At the vdW-DF-C09 level, Sn3C2Ge (Imm2) shows a V/N of 20.1 Å^3/atom.

According to PBE+D3, MgHgI₄ (P4̄m2, no. 115) has a V/N of 41.5 Å^3/atom.

According to SevenNet-0 (machine-learned potential), InGaSb₂ (P3m1, no. 156) (biaxially strained by +1% in the (0001) plane) has a V/N of 33.7 Å^3/atom.

At the r2SCAN level, Cs₂NaLaCl₆ (P4/mmm, no. 123) (under an applied pressure of 6 GPa) shows a V/N of 28.1 Å^3/atom.

According to PET-OMat-S (machine-learned potential), LaZn2 (P6/mmm) (at 3 GPa) has a V/N of 21.8 Å^3/atom. Measurements on LaZn2 (Imma) at ambient pressure find a volume of 23.00 Å³/atom (diffraction).

At the PBE level, GeSiO₄ (Cmmm, no. 65) (+1% uniaxial strain parallel to [100]) shows a V/N of 8.9 Å^3/atom.

At the GFN1-xTB (tight binding) level, In₃PAs₂ (I4̄m2, no. 119) shows a V/N of 27.5 Å^3/atom.

According to PBEsol, CSi₅ (P3m1, no. 156) has a V/N of 16.6 Å^3/atom.

At the MACE-MPA-0 (machine-learned potential) level, In₂AlBZrO₆ (R3m, no. 160) shows a V/N of 15.8 Å^3/atom.

At the PBEsol level, β-HfMo₂O₈ shows a V/N of 12.7 Å^3/atom.

According to PBE, Pd₂Ge (Pnma, no. 62) has a V/N of 15.6 Å^3/atom.

According to PBEsol+D3(BJ), InAlPAs (R3m) has a V/N of 23.4 Å^3/atom.

At the PBEsol level, zircon-type ScPO₄ (I4₁/amd, no. 141) shows a V/N of 10.5 Å^3/atom. Measurements on ScPO4 (I41/amd) find a volume of 10.50 Å³/atom (diffraction).

According to PBE, NaNiSe₂ (C2/c, no. 15) has a V/N of 22.4 Å^3/atom.

According to EAM (force field), FeCoNi (I4mm, no. 107) has a V/N of 11.3 Å^3/atom.

At the MEAM (force field) level, Pt5Al3 (Pbam) (+1.2% biaxial strain in the (001) plane) shows a V/N of 14.5 Å^3/atom.